Computed values

crystal & space group & method & remark & highest-frequency Γ mode without LO–TO splitting [1/cm] & observed \\
\hline
rock-salt HfC & Fm-3m & PET-OMat-S (machine-learned potential) & without LO-TO splitting & 365 & - \\
NaMgYI₆ & P312, trigonal & DFT (PBEsol) & without LO-TO splitting & 217 & - \\
BaRh₂S₆ & P3̄1m, trigonal & PET-OMAD-S (machine-learned potential) & without LO-TO splitting & 337 & - \\
Ti5Ga6 & Cmmm & MACE-MPA-0 (machine-learned potential) & without LO-TO splitting & 262 & - \\
ZrTaAg₈ & Cmmm, orthorhombic & MACE-MPA-0 (machine-learned potential) & without LO-TO splitting & 151 & - \\
Ti6IrBi & Pm-3 & PET-OMat-S (machine-learned potential) & without LO-TO splitting & 317 & - \\
beta-quartz SiO₂ & - & DFT (PBEsol) & without LO-TO splitting & 1179 & SiO2 (P42/mnm): highest zone-centre phonon 966.2 cm⁻¹ (Raman) \\
Zn2InBi2 & I4/mmm & PET-OMAD-S (machine-learned potential) & without LO-TO splitting & 145 & - \\
BaAt2 & P-3m1 & rev-vdW-DF2 & without LO-TO splitting & 95 & - \\
TiMo2Ni & R-3m & DFT (PBEsol) & without LO-TO splitting & 269 & - \\
WNi₃ & Pm3̄n, cubic & hybrid DFT (HSE06) & without LO-TO splitting & 420 & - \\
Hg₂Zn₅Se₇ & I4̄m2, tetragonal & MACE-MPA-0+D3(BJ) (machine-learned potential) & without LO-TO splitting & 230 & - \\
SrTiH₄ & R3̄m, rhombohedral & vdW-DF3-opt2 & without LO-TO splitting & 1515 & - \\
CdCrSi₄O₁₀ & P4/ncc, tetragonal & SevenNet-0 (machine-learned potential) & without LO-TO splitting & 1178 & - \\
Ca₃SnO₅ & I4/mcm, tetragonal & DFT (PBEsol) & without LO-TO splitting & 754 & - \\
C6H4S4 & P-1 & CHGNet 0.3.0+D3(BJ) (machine-learned potential) & without LO-TO splitting & 3204 & - \\
Pd₃Te₈ & R3̄, rhombohedral & MACE-MPA-0 (machine-learned potential) & without LO-TO splitting & 152 & - \\
Al₂BN₂P & P3m1, trigonal & MACE-MPA-0 (machine-learned potential) & without LO-TO splitting & 1094 & - \\
B2 ScAg & Pm-3m & DFT (r2SCAN) & without LO-TO splitting & 166 & - \\
IrCu₅ & R32, rhombohedral & PET-OMat-S (machine-learned potential) & without LO-TO splitting & 239 & - \\
Ag4CuAl5 & P4/mmm & MACE-MPA-0 (machine-learned potential) & without LO-TO splitting & 228 & - \\
AgGaCl₃Br & P1, triclinic & DFT (r2SCAN) & without LO-TO splitting & 361 & - \\
MoFeGa & I4mm, tetragonal & PET-OMat-S (machine-learned potential) & without LO-TO splitting & 256 & - \\
TaWIrPt₅ & Amm2, orthorhombic & PET-OMat-S (machine-learned potential) & without LO-TO splitting & 180 & - \\
Ti₇P₃ & P6₃mc, hexagonal & PET-OMat-S (machine-learned potential) & without LO-TO splitting & 423 & - \\
Pb3CdSnTe5 & R3m & PET-OMAD-S (machine-learned potential) & without LO-TO splitting & 131 & - \\
BaIn₆Si₂ & P4/mmm, tetragonal & DFT (PBEsol) & without LO-TO splitting & 389 & - \\
Ti₂SiGe & Pmmm, orthorhombic & DFT-LDA & without LO-TO splitting & 378 & - \\
Ba₂FeZnN & P4/mmm, tetragonal & SevenNet-l3i5 (machine-learned potential) & not the ground state; without LO-TO splitting & 394 & - \\
Pb₃Te₄ & C2/m, monoclinic & DFT (PBEsol) & without LO-TO splitting & 146 & - \\
Sn₂HfO₄ & P4₂/mbc, tetragonal & B3LYP & without LO-TO splitting & 652 & - \\
anatase (TiO₂) & - & DFT (PBEsol) & without LO-TO splitting & 622 & highest zone-centre phonon 639 cm⁻¹ (anatase, powder, Raman) \\